- InGa2Al3As4Sb2 (space group Cm, no. 8), -1.5% strain applied along the [100] axis: PET-OMAD-S (machine-learned potential) volume per atom 25.4 Å³ per atom
- Ta-Sn compound Ta2Sn (space group P63/mmc, no. 194), in the unit cell of Ta2Al: PBEsol computed energy gap 0.00 eV
- InAl3As2Sb2 (space group R3m, no. 160), 3 GPa: PET-OMAD-S (machine-learned potential) (remark: without LO-TO splitting) highest phonon wavenumber at q = 0 (without LO–TO splitting) 369 cm⁻¹
- Pb4CdSTe4 (space group R3m, no. 160): HSE06 computed lowest direct bandgap 1.089 eV
- infinite-layer SrCuO2, biaxially strained by +1.6% in the (001) plane, cell otherwise fixed: r²SCAN density of states N(E) averaged over approximately EF ± 0.2 eV 0.182 states/eV per atom, Fermi-surface average of vF 6.710 10⁵ m/s, elastic strain energy 7.927 meV atom⁻¹, avg. in-plane stress (+ = tension) 5.793 GPa
- Na2TlPSe4 (space group I-42m): r²SCAN volume per atom 28.4 Å³ per atom
- CsKMnF2Cl4 (space group I-4m2): PBEsol (remark: doubtful: the cell and its end members may not have kept one structure) mixing energy relative to Cs2MnF2Cl4 and K2MnF2Cl4 in the I4/mmm structure 10.25 meV atom⁻¹
- BiSbGeO5 (space group Cm, no. 8): HSE06 computed lowest direct bandgap 3.627 eV
- Hf2N2O (space group I4/mmm, no. 139): PBEsol volume per atom 17.1 Å³ per atom
- AgZrTa (space group Cmme): PBEsol electrical resistivity at 300 K 58.8 μΩ-cm
- Zr4AsP (space group Imma, no. 74): HSE06 density of states N(E) averaged over approximately EF ± 0.4 eV 0.450 states/eV per atom, highest Gamma-point phonon wavenumber of the calculated cell 322.8 cm⁻¹, mixing energy relative to Zr2As and Zr2P in the P4/nmm structure 7.120 meV atom⁻¹
- barium strontium calcium oxide (BaSr3CaO5) (space group Cm, no. 8): r²SCAN (remark: doubtful) conduction-band effective mass 0.54 m₀
- Ba2AlTaO6 (space group Fm-3m): PET-OMat-S (machine-learned potential) GH 89.63 GPa, Young's modulus (Voigt–Reuss–Hill average) 227.1 GPa, C11 236.2 GPa, C12 125.2 GPa, C44 123.6 GPa, Poisson's ratio νH in the Hill approximation 0.267
- vanadium gallium fluoride (VGaF6) (space group R-3, no. 148), ε_biax = +1.5% in the (0001) plane: HSE06 a-axis lattice constant 5.255 Å, unit-cell parameter c 13.15 Å, crystallographic density Dx 3.718 g/cm^3, average nearest-neighbor distance 1.898 Å, shortest center-to-vertex distance in the F coordination polyhedron 1.892 Å, maximum distance from F to its first-shell neighbors 1.940 Å
- zinc aluminum silicide (ZnAl4Si) (space group I41/amd, no. 141): LDA (remark: doubtful: it includes the strain energy of another functional's geometry) ΔEf 0.09 eV atom⁻¹
- Nb-Ir-Cu compound NbIrCu4 (space group F-43m, no. 216): MACE-MPA-0 (machine-learned potential) ΔEf -0.10 eV atom⁻¹
- cubic Na3SbSe4: PBEsol ΔEf -0.70 eV atom⁻¹
- tetragonal SrMoO4: DD-RSH-CAM computed lowest direct bandgap 7.027 eV
- LaYO2Te (space group I4mm, no. 107): sX-LDA computed energy gap 1.95 eV
- bismuth tin oxide (Bi2Sn2O7) (space group C2/m, no. 12), 12 GPa: r²SCAN volume per atom 12.5 Å³ per atom
- Ba2SiO4 (space group Fddd): optB88-vdW volume per atom 17.5 Å³ per atom [measured: Ba2SiO4 (Pnma): volume = 15.84 Å³/atom (diffraction)]
- potassium gold sulfide (KAuS2) (space group P4/mbm, no. 127): SCAN ΔEf -0.77 eV atom⁻¹
- zinc telluride (ZnTe) (space group P63mc, no. 186): PBEsol lowest zone-center optical phonon frequency (negative if imaginary) 25.95 cm⁻¹
- Hf2PtS4Se2 (space group P3m1, no. 156): vdW-DF3-opt1 conduction-band effective mass 0.58 m₀